Calculated properties

Formula; Symmetry; System; Functional; Result; experiment
Hf3S5Te; P31m; -; r²SCAN+D3(BJ); "unit-cell edge length a 6.364 Å; cell length c 6.220 Å; calculated density 6.268 g/cm^3; mean distance to the closest neighbouring atom 2.564 Å"; -
NpFe₂Si₂; I4/mmm; biaxially strained by +3% in the (001) plane; GGA-PBEsol; "unit-cell edge length a 4.024 Å; cell length c 9.072 Å; calculated density 9.155 g/cm^3; mean distance to the closest neighbouring atom 2.428 Å; shortest Si nearest-neighbour distance 2.277 Å; maximum first-shell bond length around silicon 2.405 Å"; unstrained NpFe2Si2 (ThCr2Si2 type, I4/mmm): a = 3.87 Å
C15H15N3O2; P-1; at 3 GPa; rVV10; "unit-cell edge length a 7.893 Å; unit cell dimension b 7.978 Å; cell length c 10.35 Å; calculated density 1.618 g/cm^3; mean distance to the closest neighbouring atom 1.147 Å; shortest H nearest-neighbour distance 1.036 Å"; C15H15N3O2 (P-1): a = 8.237, b = 8.499, c = 11.211 Å (single crystal, 130 K, single-crystal diffraction, on the paper's own axes)
Cs₂CoSeSF; Cm; uniaxially strained by +1% along [112̄0]; HSE; "unit-cell edge length a 6.522 Å; unit cell dimension b 3.742 Å; cell length c 11.50 Å; calculated density 5.383 g/cm^3; mean distance to the closest neighbouring atom 2.662 Å; shortest Co nearest-neighbour distance 2.402 Å"; -
WRu₄Al₃; I4/mmm; -; r²SCAN; "unit-cell edge length a 4.263 Å; cell length c 12.03 Å; calculated density 10.16 g/cm^3; mean distance to the closest neighbouring atom 2.594 Å"; -
Cu₇S₅SeTe; R3m; under 6 GPa pressure; r²SCAN; "unit-cell edge length a 3.570 Å; cell length c 66.27 Å; calculated density 5.527 g/cm^3; mean distance to the closest neighbouring atom 2.216 Å; shortest Te nearest-neighbour distance 2.499 Å; maximum first-shell bond length around tellurium 2.516 Å"; -
Ga₃Al₅PAs₇; Pm; uniaxially strained by +1.6% along [001]; HSE; "unit-cell edge length a 6.893 Å; unit cell dimension b 3.991 Å; cell length c 13.46 Å; calculated density 4.102 g/cm^3; mean distance to the closest neighbouring atom 2.441 Å; shortest P nearest-neighbour distance 2.397 Å"; -
TiSiGe; Fdd2; uniaxially strained by +3% along [100]; r²SCAN; "unit-cell edge length a 5.058 Å; unit cell dimension b 8.575 Å; cell length c 8.427 Å; calculated density 5.401 g/cm^3; mean distance to the closest neighbouring atom 2.582 Å; shortest Si nearest-neighbour distance 2.580 Å"; -
Hf₂TaCo₉; R3̄m; biaxially strained by +0.75% in the (0001) plane; r²SCAN; "unit-cell edge length a 4.714 Å; cell length c 23.11 Å; calculated density 11.97 g/cm^3; mean distance to the closest neighbouring atom 2.419 Å; shortest Ta nearest-neighbour distance 2.722 Å; maximum first-shell bond length around tantalum 3.165 Å"; -
post-perovskite CaPtO₃; -; -; r²SCAN; "unit-cell edge length a 3.151 Å; unit cell dimension b 9.911 Å; cell length c 7.373 Å; calculated density 8.168 g/cm^3; mean distance to the closest neighbouring atom 2.087 Å; shortest O nearest-neighbour distance 2.019 Å"; a = 3.126, b = 9.92, c = 7.351 Å (on the paper's own axes)
Sc₂TiZnN; P4/mmm; uniaxially strained by -3% along [001]; r²SCAN; "unit-cell edge length a 4.397 Å; cell length c 4.017 Å; calculated density 4.644 g/cm^3; mean distance to the closest neighbouring atom 2.278 Å; shortest Ti nearest-neighbour distance 2.008 Å; maximum first-shell bond length around titanium 2.008 Å"; -
Ni₃N; P6₃22; uniaxially strained by +1% along [11̄00]; r²SCAN; "unit-cell edge length a 4.603 Å; cell length c 4.226 Å; calculated density 8.197 g/cm^3; mean distance to the closest neighbouring atom 1.863 Å; shortest Ni nearest-neighbour distance 1.861 Å; maximum first-shell bond length around nickel 1.869 Å"; unstrained Ni3N (hexagonal, P6322): a = 4.616, c = 4.298 Å, density = 7.66 g/cm³